Task: estimate the optB88-vdW result for SiSH2 (Cm, #8).
Answer: mean atomic volume 17.8 Å³/atom

Task: estimate the r2SCAN result for orthorhombic NiGe (Pnma) (+1.6% biaxial strain in the (010) plane, other dimensions held).
Answer: mean distance to the closest neighbouring atom 2.344 angstrom, shortest Ge–neighbor distance in the first coordination shell 2.344 angstrom and largest Ge–ligand distance in the first coordination shell 2.514 angstrom

Task: estimate the EAM (force field) result for WTi2 (I4/mmm, #139) (+3% biaxial strain in the (001) plane).
Answer: lowest ω_opt(Γ) (< 0 if imaginary) 183.3 1/cm

Q: What does r2SCAN give for lanthanum scandium oxide (LaScO3) (R3c, #161)?
A: The bulk modulus K is 134 GPa.

Q: What does revTPSS give for YAlF6 (Fm-3m) (+3% biaxial strain in the (001) plane, other dimensions held)?
A: The strain energy per atom is 18.47 meV atom⁻¹ and the average of the two in-plane principal stresses (tension taken as positive) is 6.599 GPa.

Task: estimate the PET-MAD-S 1.6+D3(BJ) (machine-learned potential) result for Al2ZnGeN4 (Pm, #6).
Answer: lowest ω_opt(Γ) (< 0 if imaginary) 148.3 1/cm

Task: estimate the GW (G0W0@r²SCAN) result for AlNaAsH (P6_3mc, #186).
Answer: theoretical minimum direct energy gap 3.917 eV

Task: estimate the GAM result for Rh3Ir (Pm-3m) (+1.5% uniaxial strain along [001]).
Answer: mean atomic volume 14.3 Å³/atom

Task: estimate the HSE06 result for Cs6Te2SeS (P3).
Answer: volumetric mass density 4.014 g/cm³, mean distance to the closest neighbouring atom 3.374 angstrom, lattice constant a 9.629 angstrom, c 5.995 angstrom and mean distance between the Cs site and its first-shell neighbors 4.138 angstrom

Task: estimate the rev-vdW-DF2 result for TaCuAg2Te4 (P-42m, #111) (at 1.5 GPa).
Answer: theoretical E_g 1.07 eV

Q: What does PET-MAD-S 1.6 (machine-learned potential) give for SnMoW6 (Pm-3, #200)?
A: The longitudinal wave velocity of the polycrystalline aggregate is 4.638 km s⁻¹, the S-wave velocity of the polycrystalline material is 2.467 km s⁻¹ and the Debye temperature from elastic wave velocities is 322.5 K.

Q: What does MS-PBEl give for ordered Hf0.5Ti0.5Al (P4/mmm, #123)?
A: The mean atomic volume is 17.5 Å³/atom.

Q: What does MGGAC give for In3P2As (Imm2)?
A: The average electron effective mass is 0.10 m0.

Task: estimate the r²SCAN0 result for tetragonal LaVO4 (I41/amd).
Answer: theoretical E_g 5.58 eV
As measured, LaVO4 (monoclinic monazite, P21/c) has a band gap of 3.4 eV (powder, 300 K, diffuse reflectance).

Q: What does PET-OMAD-S (machine-learned potential) give for BiZn3Sr3As2H3 (R3, #146)?
A: The S-wave velocity of the polycrystalline material is 2.305 km s⁻¹ and the Debye temperature from elastic wave velocities is 283.6 K.

Task: estimate the r2SCAN result for AlGaBP3 (P3m1, #156) (+0.75% biaxial strain in the (0001) plane).
Answer: mean atomic volume 17.7 Å³/atom